Computed values

According to DFT (PBEsol), Li2CrF4 (C2/m) has a volume of 11 Å³/atom.

At the DFT (PBEsol) level, FePSe (#14) ([001] axis strained uniaxially by +0.75%) shows a volume of 14 Å³/atom.

At the hybrid DFT (HSE06) level, L12 TiPd$_{3}$ (#221) shows a volume of 15 Å³/atom. Experimentally, it has a volume of 13.94 Å³/atom (diffraction).

According to DFT (LDA), Ga$_{3}$Al$_{3}$As$_{2}$Sb$_{4}$ (#156) has a volume of 26 Å³/atom.

According to DFT (PBEsol), BAl$_{6}$P$_{6}$Sb (#160) has a volume of 20 Å³/atom.

According to DFT (PBEsol), MnFe$_{8}$Ni$_{3}$ (#47) has a volume of 11 Å³/atom.

According to DFT (r2SCAN), BaLu2PdO5 (P4/mbm) has a volume of 13 Å³/atom.

According to DFT (r2SCAN), Zn$_{3}$CdHgSeTe$_{4}$ (#6) ([010] axis strained uniaxially by -3%) has a volume of 30 Å³/atom.

At the DFT (LDA) level, MgIn$_{2}$Se$_{4}$ (#97) (under 4 GPa pressure) shows a volume of 23 Å³/atom.

At the DFT (LDA) level, Ba2GeTe3 (P-3m1) shows a volume of 35 Å³/atom.

At the r2SCAN+D3(BJ) level, ordered CrS$_{1.5}$Se$_{0.5}$ (#156) shows a volume of 17 Å³/atom.

At the r2SCAN+D3(BJ) level, PICl6 (P-421m) shows a volume of 30 Å³/atom.

At the DFT (r2SCAN) level, Sn2Si6C7Ge (R3m) shows a volume of 13 Å³/atom.

At the DFT (r2SCAN) level, ZrAu$_{2}$Al (#194) (-2.4% isotropic strain within the (0001) plane) shows a volume of 18 Å³/atom.

According to DFT (PBEsol), Ag2CuAl3 (P3m1) has a volume of 15 Å³/atom.

According to PET-OMat-S (machine-learned potential), hexagonal WSi2 (P6222) (+2% uniaxial strain along [0001]) has a volume of 14 Å³/atom. Measurements on unstrained WSi2 (I4/mmm) find a volume of 13.48 Å³/atom (diffraction).